DFT results

InAlS3 [R32] by MACE-MPA-0 (machine-learned potential) (remark: without LO-TO splitting) → highest optical phonon frequency at Γ 337 1/cm
Cu2PdSn [F-43m] by RPBE → DOS within ~0.2 eV of E_F 0.309 states/eV per atom, average v_F 10.64 10⁵ m/s
SnIn₃ [Pmmn, No. 59] by GGA-PBE → ΔH_f 0.02 eV per atom
SnHf₂SiO₈ [I4̄m2, No. 119], +2.4% [110] uniaxial strain by GGA-PBE → computed lowest direct bandgap 3.341 eV
MgHf2O5 [Cmcm], +2.25% uniaxial strain along [001] by GGA-PBEsol → computed lowest direct bandgap 4.875 eV
sodium hydrogen sulfide [P4/nmm, No. 129] by LDA → ΔH_f -0.83 eV per atom; vs expt.: NaSH (R-3m): formation enthalpy -238.9 kJ/mol, or -0.8253 eV/atom (298.15 K)
CrVS₄ [P6̄m2, No. 187] by rVV10 → ΔH_f -0.87 eV per atom
TaZrBa₂O₆ [P4/mmm, No. 123] by GGA-PBE → ΔH_f -3.10 eV per atom
Al₇As₄Sb₃ [R3m, No. 160], biaxially strained by +1% in the (0001) plane, cell otherwise fixed by GGA-PBE → mean nearest-neighbor separation 2.548 Å, smallest first-neighbour distance of aluminum 2.495 Å, longest Al bond length in the first coordination shell 2.694 Å
TiPbI₆ [R3, No. 146] by PBE+D3(BJ) → mean atomic volume 38.3 A^3/atom
Ti₄CN₃ [R3̄m, No. 166], ε_biax = -3% in the (0001) plane by GGA-PBEsol → DOS within ~0.2 eV of E_F 0.330 states/eV per atom, energy difference ΔE with respect to the unstrained lattice 34.24 meV/atom, mean in-plane stress (negative in compression) -20.12 GPa
B₄Sb₂AsP [P4̄2m, No. 111] by PET-MAD-S 1.6 (machine-learned potential) → ΔH_f 0.10 eV per atom
Hf6AlSiC4 [P-6m2] by MACE-MPA-0 (machine-learned potential) → mean atomic volume 14.9 A^3/atom
RbGaO2 [Fd-3m], +1% biaxial strain in the (001) plane by HSE06@PBE → computed lowest direct bandgap 4.242 eV
AlGa₂BN₄ [Cm, No. 8] by HSE06@PBE → computed lowest direct bandgap 4.137 eV
IrRhAl6 [P-6m2] by GGA-PBEsol → DOS within ~0.2 eV of E_F 0.273 states/eV per atom
Ga₂HfCo₂ [I4/mmm, No. 139], +2% [001] uniaxial strain by GGA-PBEsol → DOS within ~0.2 eV of E_F 0.615 states/eV per atom, energy difference ΔE with respect to the unstrained lattice 2.426 meV/atom, tension-positive uniaxial stress 2.527 GPa
barium aluminum tantalate [P4/mmm, No. 123], ε_biax = +1% in the (001) plane by GGA-PBEsol (remark: doubtful) → relative permittivity ε_r (electronic contribution, averaged over directions) 4.997
Al₄GaSb₅ [Imm2, No. 44] by GGA-PBEsol → unit-cell parameter a 4.360 Å, lattice constant b 21.77 Å, cell parameter along the c axis 6.151 Å, mass density 4.473 g/cm^3, mean nearest-neighbor separation 2.662 Å, smallest first-neighbour distance of aluminum 2.669 Å
NbTaLi₂O₆ [R3, No. 146], ε_biax = -1.5% in the (0001) plane by GGA-PBE → energy difference ΔE with respect to the unstrained lattice 3.928 meV/atom, mean in-plane stress (negative in compression) -3.485 GPa
TaWTe₄, freestanding sheet, in-plane ε_xx = ε_yy = +0.75% by MACE-MPA-0 (machine-learned potential) → energy difference ΔE with respect to the unstrained lattice 1.187 meV/atom, mean in-plane stress (σ_xx + σ_yy)/2 (negative in compression) 0.649 N/m
Cr₂KRbF₈ [Pmmn, No. 59] by PBE+U → ΔH_f -3.10 eV per atom
InMg [P4/mmm, No. 123], ε_biax = -1% in the (110) plane by AM05 → mean atomic volume 22.4 A^3/atom; vs expt.: unstrained InMg (P4/mmm): volume 23.03 Å³/atom (diffraction)
MoSc₂N₂O₂ [P6̄m2, No. 187] by GGA-PBEsol → DOS within ~0.2 eV of E_F 0.426 states/eV per atom
Zn₂Sn₃O₅ [R3̄m, No. 166] by GGA-PBEsol → mean atomic volume 13.1 A^3/atom
Sn₂MgO₅ [Cmcm, No. 63], +1% [010] uniaxial strain by GGA-PBEsol → unit-cell parameter a 3.929 Å, lattice constant b 10.46 Å, cell parameter along the c axis 10.20 Å, mass density 5.416 g/cm^3, mean nearest-neighbor separation 2.024 Å, smallest first-neighbour distance of oxygen 1.985 Å
Pt₈GeSi₇ [Pm, No. 6], ε_biax = -1.5% in the (010) plane by PET-OMat-S (machine-learned potential) → energy difference ΔE with respect to the unstrained lattice 4.310 meV/atom, mean in-plane stress (negative in compression) -3.033 GPa
InSc₂Y₃As₆ [P3m1, No. 156] by GGA-PBEsol → DOS within ~0.4 eV of E_F 0.208 states/eV per atom, Voigt–Reuss–Hill shear modulus 43.19 GPa, Hill Young's modulus E_H 110.6 GPa, c11 144.7 GPa, c12 46.73 GPa, c13 59.42 GPa
Fe₂₁V₂P₆ [Fm3̄m, No. 225] by GGA-PBE → maximum atom-resolved spin moment 2.950 Bohr magnetons
TiZrSi₄ [Amm2, No. 38] by GGA-PBEsol → mean atomic volume 15.1 A^3/atom
hexagonal boron nitride, pressure: 2 GPa by rev-vdW-DF2 → unit-cell parameter a 2.505 Å, cell parameter along the c axis 6.268 Å, mass density 2.419 g/cm^3, mean nearest-neighbor separation 1.446 Å, smallest first-neighbour distance of nitrogen 1.446 Å, longest N bond length in the first coordination shell 1.446 Å; vs expt.: BN (hexagonal, P63/mmc) at ambient pressure: density 2.29 g/cm³ (specific gravity, displacement); BN (hexagonal, graphite type, P63/mmc) at ambient pressure: a = 2.51, c = 6.69 Å (298 K)
AlIn₂PSb₂ [I4̄m2, No. 119], lattice fixed to that of In₂AlAsSb₂ by GGA-PBEsol → mean nearest-neighbor separation 2.661 Å, ⟨d⟩ from the P site to its 4 NNs 2.627 Å